Calculated properties

r2SCAN+rVV10 predicts that RaSrSF₂ (space group #129) has a net magnetization of 0.00 Bohr magnetons per atom.
r2SCAN+U gives NiMnO(PO₄) (space group #15) a maximum spin polarization of the current over all directions of 0.0 %, a maximal altermagnetic spin-splitting energy of 0.00 eV, a mean altermagnetic spin-splitting energy ⟨ΔE⟩ of 0.000 eV and an energy by which the lowest altermagnetic ordering is favored over its best non-AM competitor of -9.4 meV per magnetic atom.
r²SCAN gives Rb₃NiF₇ (space group #127) an energy required to liberate one F₂ molecule of 3.20 eV per molecule and a mass of F₂ liberated in step 1 per unit mass of starting material of 4.2 %.
DD-r2SCANH predicts that diopside (CaMgSi₂O₆) has an E_g^dir − E_g (DD-r2SCANH) of 0.00 eV.
HSE predicts that RbTaNiAs2 (space group I-4m2) has a computed VBM–CBM gap of 0.31 eV.
HSE gives LuBi₃O₆ (space group #146) a computed VBM–CBM gap of 3.26 eV.
HSE gives Ga₄AlAs₅ (space group #160) a computed lowest direct bandgap of 1.51 eV. When Al0.2Ga0.8As (alloy, F-43m) is measured, the band gap is 1.7 eV (film, host layers of quantum well solar cell).
GGA-PBE gives PbF₄ (space group #98) an atomic volume of 31.9 A^3/atom. When PbF4 (I4/mmm) is measured, the volume is 14.48 Å³/atom (diffraction).